First-principles data

compound & symmetry & case & method & volume [Å³ per atom] & lab value \\
\hline
CaNi$_2$F$_6$ & P-31m, no. 162 & - & r²SCAN & 12.6 & - \\
åkermanite (Ca$_2$MgSi$_2$O$_7$) & - & - & HSE06 & 12.8 & volume = 12.82 Å³/atom (348 K, diffraction) \\
Tb$_2$Tl & Pmmn, no. 59 & - & r²SCAN & 28.2 & Tb2Tl (P63/mmc): volume = 27.65 Å³/atom (diffraction) \\
Sc$_{31}$PdAg$_{32}$ & Im-3m, no. 229 & - & PBEsol & 19.2 & - \\
Fe2B7 & Pbam & - & r²SCAN & 7.2 & - \\
CsCl-type TiZn & - & - & r²SCAN & 15.2 & - \\
fresnoite-type K$_2$V$_3$O$_8$ & - & - & r²SCAN & 15.9 & - \\
SiPN$_3$ & Cc, no. 9 & - & r²SCAN & 11.2 & - \\
SrMgO$_2$ & Pnma, no. 62 & - & r²SCAN & 13.8 & - \\
Sr$_7$Hg$_8$CdS$_{16}$ & P-1, no. 2 & - & HSEsol & 26.6 & - \\
normal spinel ZnFe$_2$O$_4$ & - & - & HSE06 & 10.8 & volume = 10.74 Å³/atom (diffraction) \\
MgHgTe2 & R3m & - & r2SCAN+rVV10 & 34.0 & - \\
La$_2$Th$_2$Ir$_6$O$_{19}$ & C2, no. 5 & - & r²SCAN & 12.4 & - \\
Cd2SnO4 & R-3 & - & r²SCAN & 15.3 & Cd2SnO4 (Pbam): volume = 12.51 Å³/atom (diffraction) \\
BaAl$_2$O(BO$_3$)$_2$ & R32, no. 155 & - & r²SCAN & 14.9 & - \\
Rh$_2$Ge & Pnma, no. 62 & - & r2SCANh & 13.8 & volume = 13.73 Å³/atom (diffraction) \\
Fe$_5$Ga$_3$Ge$_2$ & P2$_1$, no. 4 & - & r²SCAN & 13.0 & - \\
Na$_4$FeO$_4$ & P-1, no. 2 & - & r2SCAN+rVV10 & 12.9 & volume = 13.48 Å³/atom (diffraction) \\
Ag$_2$CdSnS$_4$ & I-42m, no. 121 & - & r2SCAN+rVV10 & 24.2 & - \\
CuTiTe$_2$ & P2$_1$/m, no. 11 & - & r²SCAN & 23.5 & - \\
NaCl-type HoSb & - & nonmagnetic calculation & r2SCAN+rVV10 & 28.8 & HoSb (Fm-3m): volume = 28.79 Å³/atom (diffraction) \\
Hf$_2$CoGe$_2$ & C2/m, no. 12 & - & r²SCAN & 16.3 & - \\
KVOF$_4$ & P2$_1$/c, no. 14 & - & r²SCAN & 14.4 & volume = 14.67 Å³/atom (diffraction) \\
AgCuSnTe$_3$ & Cc, no. 9 & - & r2SCAN+rVV10 & 30.4 & - \\
V$_{16}$N & P4/mmm, no. 123 & nonmagnetic calculation & r²SCAN & 12.9 & - \\
Ag2SnTeSe2 & Cmc21 & - & r2SCAN+rVV10 & 29.2 & - \\
YCrO$_4$ & I4$_1$/amd, no. 141 & - & HSE06 & 13.1 & volume = 13.17 Å³/atom (diffraction) \\
ThAl$_3$ & P6$_3$/mmc, no. 194 & - & r²SCAN & 21.2 & - \\
α-La$_2$S$_3$ & - & - & r²SCAN & 25.4 & volume = 25.78 Å³/atom (diffraction) \\
YCoGa & Pnma, no. 62 & - & r²SCAN & 18.2 & - \\
FePdSb$_6$ & C2/m, no. 12 & - & r2SCAN+rVV10 & 24.4 & - \\
Cu$_2$CdSiSeS$_3$ & Cm, no. 8 & - & r²SCAN & 19.9 & - \\